First-principles data

Compound  Symmetry  System  Method  Remark  Result  lab value
ilmenite CdTiO3  R-3  at 6 GPa  GGA-PBEsol  -  volume per atom 11.3 Å^3/atom  CdTiO3 (R-3) at ambient pressure: volume = 11.85 Å³/atom (diffraction)
SnAl2O4  Cmcm  -  GGA-PBEsol  without LO-TO splitting  highest phonon wavenumber at q = 0 (without LO–TO splitting) 675 1/cm  -
orthorhombic MnFeGa  Pnma  -  GGA-PBEsol  -  lattice parameter a 4.882 Å; length of lattice vector b 4.063 Å; lattice parameter c 7.497 Å; density ρ 8.063 g/cm3; average nearest-neighbor distance 2.468 Å  -
hexagonal WMo3Se8  P-6m2  (0001) in-plane biaxial strain of -3%, no out-of-plane cell relaxation  HSE06+D3  -  calculated energy gap 1.39 eV  -
wurtzite ZnTe  P63mc  uniaxially strained by +1% along [11-20]  DFT-LDA  -  calculated direct gap E_g,dir 1.288 eV  ZnTe (P63mc): band gap = 2.3 eV (nanostructure, micro-photoluminescence of single nanowires at room temperature)
MgIn2Se2Te2  C2  -  GGA-PBEsol  -  hole effective mass (harmonic mean over directions) 0.219 m_0; G_Hill 13.78 GPa; aggregate Young's modulus Y (VRH) 35.35 GPa; ν_VRH 0.282; polycrystalline longitudinal sound velocity 2.998 km s⁻¹  -
In3AlGa2P3Sb3  P31m  -  TASK  -  hole effective mass (harmonic mean over directions) 0.194 m_0  -
cubic Ta3Ag  Pm-3n  -  GGA-PBEsol  -  ν_VRH 0.361; polycrystalline longitudinal sound velocity 4.259 km s⁻¹; polycrystalline transverse sound velocity 1.984 km s⁻¹; Debye temperature derived from elastic moduli 256.8 K  -
Ba3SrNi4O8  Imm2  +1% uniaxial strain along [001]  AM05  doubtful: the gap is so narrow that the bands may be crossed or inverted  calculated energy gap 0.09 eV  -
orthorhombic Ti5SnGa2O2  Amm2  -  MACE-MPA-0 (machine-learned potential)  -  ΔH_f -1.18 eV atom⁻¹  -
tetragonal In5GaTe8  I-4  under an applied pressure of 1 GPa  r²SCAN  -  volume per atom 32.2 Å^3/atom  -
monoclinic Rb6GaBAs4  C2  fixed Cs6GaBAs4 cell  r²SCAN  -  hole effective mass (harmonic mean over directions) 1.794 m_0  -
tetragonal FeZn2InN  P4/mmm  -  HSE  not the ground state  net spin moment 0.72 μ_B/atom  -
BaTiSe3  Pm-3m  -  MACE-MPA-0 (machine-learned potential)  -  K_0 51 GPa  -
orthorhombic Tl4F3Br  Pmmm  -  DFT-LDA  -  electron effective mass 0.36 m_0  -
orthorhombic ScTaPd6  Cmmm  -  optPBE-vdW  doubtful: it includes the strain energy of another functional's geometry  ΔH_f -0.66 eV atom⁻¹  -
tetragonal Ti4Mn3Fe  I4/mmm  -  SevenNet-0 (machine-learned potential)  -  volume per atom 13.2 Å^3/atom  -
Na4SrTe2F2  P4/mmm  at 4 GPa  r2SCAN+D3(BJ)  -  lattice parameter a 4.450 Å; lattice parameter c 10.72 Å; density ρ 3.696 g/cm3; average nearest-neighbor distance 2.523 Å; shortest Sr–neighbor distance in the first coordination shell 3.147 Å; maximum distance from Sr to its first-shell neighbors 3.147 Å  -
tetragonal PtNi2CuAl4  P4mm  -  HSE  without LO-TO splitting  highest phonon wavenumber at q = 0 (without LO–TO splitting) 370 1/cm  -
tetragonal MoNi5Al4  P4/mmm  (001) in-plane biaxial strain of +1.5%, no out-of-plane cell relaxation  DFT-LDA  -  DOS within ~0.2 eV of E_F 0.625 states/eV per atom  -
cubic TiBi  Pm-3m  -  GGA-PBEsol  -  ΔH_f -0.03 eV atom⁻¹  -
rhombohedral Ba3Y4O9  R3  (0001) biaxial strain, ε = -1.2%  GGA-PBEsol  -  strain-induced change in total energy 3.896 meV atom⁻¹; mean in-plane stress σ_∥ (positive = tensile) -2.950 GPa  -
BaZrNi2Sb2  R3m  -  GGA-PBEsol  -  volume per atom 22.9 Å^3/atom  -
trigonal Co5Pt4Ni  P3m1  -  MS-B86bl  -  net spin moment 1.13 μ_B/atom  -